As2Ga5PSb2 (R3m, rhombohedral) by PET-OMat-S (machine-learned potential) => Hill shear modulus 33.28 GPa, E_VRH 82.78 GPa, elastic stiffness constant C11 102.1 GPa, elastic stiffness constant C12 31.47 GPa, elastic stiffness constant C13 25.97 GPa, elastic stiffness constant C33 113.4 GPa
trigonal Te(0001) slab (P3121, trigonal), 7.9 Å film by PBEsol+D3 (remark: doubtful: it includes the strain energy of another functional's geometry) => E_surf 0.7 J m-2
L12 AuCu3 (Pm-3m, cubic), neutral Au(Cu) defect, 32-atom cell, Cu-rich by r2SCAN (remark: doubtful: it includes the strain energy of another functional's geometry) => E_form 0.5 eV
Na4Ni2AlGaF14 (C2/m) by r2SCAN (remark: not the ground state) => net magnetization 0.2 μB per atom
AlGaIn2P4(11-20) slab (P3m1, trigonal), 4.0 Å film by PBE => E_surf 0.5 J m-2
LiNbO3-type MnO3Ti by HSE06 (remark: not the ground state) => computed band gap 2.7 eV
As3Ca2Cs5 (I4/mmm, tetragonal) by AM05 => average volume per atom 39 Å³/atom
GeO4Zn2(110) slab (I-42d, tetragonal), 5.0 Å film by PBE (remark: doubtful: it includes the strain energy of another functional's geometry) => E_surf 0.7 J m-2
HfO4Ti (C2/m, monoclinic) by MACE-MPA-0+D3(BJ) (machine-learned potential) => average volume per atom 13 Å³/atom
Pt3Se4Te2 (P3m1, trigonal), 2D slab, 2 layers by PBE+D3(BJ) => average nearest-neighbour interatomic distance 2.580 Å, thickness between the outermost atoms 27.17 Å, mean interlayer spacing ⟨d⟩ 14.65 Å
GaP (P3m1, trigonal), Zn(Ga) defect, under +0.75% of biaxial strain in the (0001) plane, 1 in 18 by PBE => computed largest spacing between adjacent energy levels near the Fermi level 1.123 eV, computed HOMO-LUMO energy gap ΔEHL 0.000 eV [measured: undoped GaP (sphalerite, F-43m): band gap 2.24 eV (298 K)]
MoReS4 (Pm, monoclinic), 2D slab, 3 layers by WC => average DOS within approximately ±0.2 eV of the Fermi level 0.472 states/eV per atom
S4SnZr, 2D slab by PBE => ionization potential (IP) 6.6 eV
Mg8SiGe3 (Pm-3m) by PBE (remark: doubtful: the gap is so narrow that the bands may be crossed or inverted) => computed band gap 0.1 eV
Al2As5GaIn2(11-20) slab (R3m, rhombohedral), 4.1 Å film by PBEsol => average nearest-neighbour interatomic distance 2.447 Å, slab thickness d between the centres of the outermost atoms 2.823 Å, shortest interatomic distance 2.398 Å
As2O5 (Fdd2, orthorhombic), neutral v(O) defect (site 1 of 3), 28-atom cell, O-rich by MACE-MPA-0 (machine-learned potential) => E_form 0.4 eV
BiLi2S4Sc (C2/m, monoclinic) by LDA => hole eff. mass (directional harmonic avg.) 0.632 m_0
CoAuCuIn (F-43m), (110) surface, 4.3 Å film by AM05 => work function Φ 4.3 eV
1T-HfS2 (P-3m1), sheet, 1 layer by optB86b-vdW => computed minimum direct band gap 2.050 eV
Hf2SSe3 (P-3m1, trigonal), 2D slab, 1 layer by vdW-DF-cx => E_vac − E_CBM 5.1 eV
CoNi3Si8 (Pmmm), neutral Co interstitial, 24-atom cell by PBE => average DOS within approximately ±0.4 eV of the Fermi level 0.213 states/eV per atom
As2Pt(10-11) slab (P-3m1, trigonal), 10.5 Å film by PBE => E_surf 0.5 J m-2
Hg2Th (P63/mmc, hexagonal) by PBEsol => average volume per atom 25 Å³/atom [measured: volume 25.12 Å³/atom (diffraction)]
NaCl-type LaS by PBEsol => average DOS within approximately ±0.2 eV of the Fermi level 0.538 states/eV per atom, ⟨vF⟩ 7.339 10⁵ m/s
TaCu (R-3m), (10-10) surface, 5.6 Å film by PBE => work function Φ 4.5 eV
SSeSn, neutral v(S) defect in a sheet, 36-atom cell by PBE (remark: doubtful) => E_vac − E_CBM 5.2 eV
S4Se2Sn2Ti (Cm, monoclinic) by PBE+D3(BJ) => E_form -0.7 eV/atom
PdPtSi(10-10) slab (P-62m, hexagonal), 5.6 Å film by PBEsol => computed band gap 0.0 eV
YSc2AlN4 (Pmmm) by r2SCANh => computed band gap 1.1 eV
NiCu (C2/m), (001) surface, 12.6 Å film by AM05 (remark: doubtful: it includes the strain energy of another functional's geometry) => E_surf 2.5 J m-2
CaAuAs (P63/mmc) by r2SCANh => computed largest spacing between adjacent energy levels near the Fermi level 0.239 eV, computed HOMO-LUMO energy gap ΔEHL 0.239 eV
β-N4Si3(0001) slab (P63/m, hexagonal), 7.3 Å film by PBE+D3(BJ) => ionization potential (IP) 6.0 eV